1. CdHe2HfF6 (Fm-3m, No. 225): PBEsol Poisson's ratio from the Hill-averaged bulk and shear moduli 0.356
2. BeMg3S4 (P-43m, No. 215): PET-OMat-S+D3(BJ) (machine-learned potential) Poisson's ratio from the Hill-averaged bulk and shear moduli 0.334, longitudinal wave speed cL in a polycrystal 6.801 km/s, speed of sound (shear waves, polycrystal) 3.399 km/s, elastic Debye temperature θD 418.8 K
3. Ba2GaSbO6 (Fm-3m): PBEsol Poisson's ratio from the Hill-averaged bulk and shear moduli 0.259, longitudinal wave speed cL in a polycrystal 6.159 km/s, speed of sound (shear waves, polycrystal) 3.512 km/s, elastic Debye temperature θD 494.3 K
4. HfTaWMo (Pm): PBEsol Poisson's ratio from the Hill-averaged bulk and shear moduli 0.358, longitudinal wave speed cL in a polycrystal 4.391 km/s, speed of sound (shear waves, polycrystal) 2.067 km/s, elastic Debye temperature θD 268.9 K
5. BaAlF6 (Fm-3m, No. 225): PBEsol Poisson's ratio from the Hill-averaged bulk and shear moduli 0.365
6. RuIr7 (Fm-3m): BLYP Poisson's ratio from the Hill-averaged bulk and shear moduli 0.242, longitudinal wave speed cL in a polycrystal 5.199 km/s, speed of sound (shear waves, polycrystal) 3.032 km/s, elastic Debye temperature θD 403.9 K
7. Tl2Te5 (I4/m): PBEsol (remark: doubtful: two programs disagree under PBEsol) Poisson's ratio from the Hill-averaged bulk and shear moduli 0.328
8. Y4O (Pm-3m, No. 221): LDA Poisson's ratio from the Hill-averaged bulk and shear moduli 0.311, longitudinal wave speed cL in a polycrystal 4.535 km/s, speed of sound (shear waves, polycrystal) 2.375 km/s, elastic Debye temperature θD 281.0 K
9. Sc3InO (Pm-3m, No. 221): PBEsol Poisson's ratio from the Hill-averaged bulk and shear moduli 0.233, longitudinal wave speed cL in a polycrystal 6.228 km/s, speed of sound (shear waves, polycrystal) 3.676 km/s, elastic Debye temperature θD 472.0 K
10. SrMnSnSb (Cmcm, No. 63): PBEsol Poisson's ratio from the Hill-averaged bulk and shear moduli 0.349, longitudinal wave speed cL in a polycrystal 3.518 km/s, speed of sound (shear waves, polycrystal) 1.692 km/s, elastic Debye temperature θD 191.4 K
11. CaCu4Tl (F-43m, No. 216): vdW-DF-C09 Poisson's ratio from the Hill-averaged bulk and shear moduli 0.302, longitudinal wave speed cL in a polycrystal 4.215 km/s, speed of sound (shear waves, polycrystal) 2.243 km/s, elastic Debye temperature θD 299.4 K
12. LaZr3N4 (Pm-3m, No. 221): PBEsol Poisson's ratio from the Hill-averaged bulk and shear moduli 0.250, longitudinal wave speed cL in a polycrystal 7.376 km/s, speed of sound (shear waves, polycrystal) 4.259 km/s, elastic Debye temperature θD 594.1 K
13. rock-salt HfC (Fm-3m): PBEsol Poisson's ratio from the Hill-averaged bulk and shear moduli 0.197, longitudinal wave speed cL in a polycrystal 6.299 km/s, speed of sound (shear waves, polycrystal) 3.868 km/s, elastic Debye temperature θD 552.0 K [observed: Poisson's ratio 0.17 (298 K, approximate value), Debye temperature 552 K (NaCl type, from elastic constants)]
14. Ni2AuAg (Fm-3m): HSE06 (remark: doubtful) Poisson's ratio from the Hill-averaged bulk and shear moduli 0.262
15. ZrIrBi (F-43m, No. 216): r²SCAN Poisson's ratio from the Hill-averaged bulk and shear moduli 0.312, longitudinal wave speed cL in a polycrystal 4.344 km/s, speed of sound (shear waves, polycrystal) 2.270 km/s, elastic Debye temperature θD 268.5 K
16. La2InCuSi2 (P-6m2): PBEsol Poisson's ratio from the Hill-averaged bulk and shear moduli 0.247, longitudinal wave speed cL in a polycrystal 4.787 km/s, speed of sound (shear waves, polycrystal) 2.773 km/s, elastic Debye temperature θD 323.5 K
17. Cs2RuBr2Cl4 (I4/mmm, No. 139): PBEsol Poisson's ratio from the Hill-averaged bulk and shear moduli 0.276, longitudinal wave speed cL in a polycrystal 2.214 km/s, speed of sound (shear waves, polycrystal) 1.231 km/s, elastic Debye temperature θD 131.3 K
18. CrAl4 (Im-3m, No. 229): SevenNet-0 (machine-learned potential) Poisson's ratio from the Hill-averaged bulk and shear moduli 0.298, longitudinal wave speed cL in a polycrystal 7.862 km/s, speed of sound (shear waves, polycrystal) 4.218 km/s, elastic Debye temperature θD 536.5 K
19. A15 Mo3Ge: r²SCAN Poisson's ratio from the Hill-averaged bulk and shear moduli 0.284, longitudinal wave speed cL in a polycrystal 6.528 km/s, speed of sound (shear waves, polycrystal) 3.586 km/s, elastic Debye temperature θD 481.8 K [observed: Debye temperature 510 K (polycrystal, calorimetric, low-temperature specific heat)]
20. ScNbO4 (scandium orthoniobate) (F-43m, No. 216): PBEsol Poisson's ratio from the Hill-averaged bulk and shear moduli 0.426, longitudinal wave speed cL in a polycrystal 6.840 km/s, speed of sound (shear waves, polycrystal) 2.452 km/s, elastic Debye temperature θD 272.6 K
21. TaRuAgNi (Pmmm, No. 47): PBEsol Poisson's ratio from the Hill-averaged bulk and shear moduli 0.302, longitudinal wave speed cL in a polycrystal 5.341 km/s, speed of sound (shear waves, polycrystal) 2.844 km/s, elastic Debye temperature θD 390.9 K
22. Mg2PtAg (Pmmm, No. 47): PBEsol Poisson's ratio from the Hill-averaged bulk and shear moduli 0.378, longitudinal wave speed cL in a polycrystal 3.801 km/s, speed of sound (shear waves, polycrystal) 1.681 km/s, elastic Debye temperature θD 221.9 K
23. ZrGaInAl (Pmmm, No. 47): PBEsol Poisson's ratio from the Hill-averaged bulk and shear moduli 0.290, longitudinal wave speed cL in a polycrystal 4.862 km/s, speed of sound (shear waves, polycrystal) 2.643 km/s, elastic Debye temperature θD 331.5 K
24. Pd4Mg3In5 (P-43m): PBEsol Poisson's ratio from the Hill-averaged bulk and shear moduli 0.370, longitudinal wave speed cL in a polycrystal 3.989 km/s, speed of sound (shear waves, polycrystal) 1.812 km/s, elastic Debye temperature θD 220.7 K
25. Ba2ZrSnO6 (Fm-3m): PBEsol Poisson's ratio from the Hill-averaged bulk and shear moduli 0.251, longitudinal wave speed cL in a polycrystal 6.531 km/s, speed of sound (shear waves, polycrystal) 3.767 km/s, elastic Debye temperature θD 512.6 K
26. NaYRuH6 (F-43m): HSE06 Poisson's ratio from the Hill-averaged bulk and shear moduli 0.218, longitudinal wave speed cL in a polycrystal 5.672 km/s, speed of sound (shear waves, polycrystal) 3.405 km/s, elastic Debye temperature θD 530.6 K
27. Ba3InO (Pm-3m): PBEsol Poisson's ratio from the Hill-averaged bulk and shear moduli 0.293, longitudinal wave speed cL in a polycrystal 3.248 km/s, speed of sound (shear waves, polycrystal) 1.758 km/s, elastic Debye temperature θD 184.4 K
28. ScAgSiSn (Pmmm, No. 47): PBEsol Poisson's ratio from the Hill-averaged bulk and shear moduli 0.333, longitudinal wave speed cL in a polycrystal 4.539 km/s, speed of sound (shear waves, polycrystal) 2.270 km/s, elastic Debye temperature θD 286.2 K
29. CsLiSO4 (F-43m): PBEsol Poisson's ratio from the Hill-averaged bulk and shear moduli 0.294, longitudinal wave speed cL in a polycrystal 4.481 km/s, speed of sound (shear waves, polycrystal) 2.422 km/s, elastic Debye temperature θD 313.3 K
30. NbVW2 (Cmmm, No. 65): PBEsol Poisson's ratio from the Hill-averaged bulk and shear moduli 0.334, longitudinal wave speed cL in a polycrystal 5.255 km/s, speed of sound (shear waves, polycrystal) 2.626 km/s, elastic Debye temperature θD 352.6 K
31. antiperovskite Sc3AlN: r²SCAN Poisson's ratio from the Hill-averaged bulk and shear moduli 0.182, longitudinal wave speed cL in a polycrystal 8.405 km/s, speed of sound (shear waves, polycrystal) 5.238 km/s, elastic Debye temperature θD 666.1 K
32. KCaIrH6 (F-43m, No. 216): PBEsol Poisson's ratio from the Hill-averaged bulk and shear moduli 0.282, longitudinal wave speed cL in a polycrystal 3.932 km/s, speed of sound (shear waves, polycrystal) 2.168 km/s, elastic Debye temperature θD 318.2 K